[r2SCAN meta-GGA] AlAsO4 (space group I-4, No. 82), (001) in-plane biaxial strain of +3%: volume = 17.0 Å³/atom; vs measured: unstrained AlAsO4 (P3121): volume 13.66 Å³/atom (diffraction)
[DFT (PBEsol)] ZrNbRu2 (space group Fm-3m): volume = 16.1 Å³/atom
[r2SCAN+D3(BJ)-ATM+SOC] TiNb2Ga (space group P42/mmc, No. 131): volume = 16.7 Å³/atom
[DFT (PBEsol)] V3C2Si (space group P63/mmc, No. 194): volume = 10.3 Å³/atom
[DFT-LDA] Cd3HgSe4 (space group R3m): volume = 27.5 Å³/atom
[r2SCAN meta-GGA] Ba2Rh2Zn (space group R-3m, No. 166), (0001) in-plane biaxial strain of -2.4%: volume = 32.3 Å³/atom
[r2SCAN meta-GGA] K2CdBr2Cl2 (space group C2/m), -1.5% biaxial strain in the (001) plane: volume = 30.1 Å³/atom
[EAM (force field)] Au3Cu (space group I4/mmm, No. 139): volume = 15.3 Å³/atom; vs measured: Au3Cu (Pm-3m): volume 15.76 Å³/atom (diffraction)
[r2SCAN meta-GGA] Cd3Zn2Se2Te3 (space group Imm2), -1% biaxial strain in the (010) plane: volume = 29.5 Å³/atom
[DFT (PBEsol)] IrRh4Al5 (space group P4/m, No. 83): volume = 13.2 Å³/atom
[HSE06 hybrid DFT] HfZrNb2V4Ge4 (space group I4mm): volume = 15.8 Å³/atom
[MACE-MPA-0 (machine-learned potential)] YAg2Si2 (space group Fmmm): volume = 18.7 Å³/atom
[vdW-DF-cx] Mg3Te2S (space group Cc, No. 9), at a pressure of 0.5 GPa: volume = 29.9 Å³/atom
[DFT-LDA] VMoNbS6 (space group Cm, No. 8), (001) in-plane biaxial strain of +1%: volume = 17.0 Å³/atom
[r2SCAN meta-GGA] CdLaAg2 (space group R-3m, No. 166): volume = 23.8 Å³/atom
[MACE-MPA-0 (machine-learned potential)] CaY2Cu2Au (space group I4mm, No. 107): volume = 22.6 Å³/atom
[HISS] Sn2Ge3C (space group P3m1, No. 156), (10-10) in-plane biaxial strain of -1.2%: volume = 21.5 Å³/atom
[LC-ωPBE] GaBP2 (space group P-4m2, No. 115), at a pressure of 8 GPa: volume = 14.3 Å³/atom
[HISS] NbTaMo4 (space group Cmmm, No. 65): volume = 16.1 Å³/atom
[vdW-DF2] CsKRb2Mg4P4 (space group I4mm): volume = 28.4 Å³/atom
[MS-B86bl] HfAgGa (space group Amm2, No. 38): volume = 17.7 Å³/atom
[DFT (PBEsol)] Sc2PO (space group R-3m, No. 166): volume = 14.2 Å³/atom
[GFN1-xTB (tight binding)] Sn2Ge3 (space group R3m, No. 160): volume = 27.5 Å³/atom
[DFT (PBEsol)] GeSi5C5Sn (space group P3m1, No. 156), (0001) in-plane biaxial strain of -0.8%: volume = 12.4 Å³/atom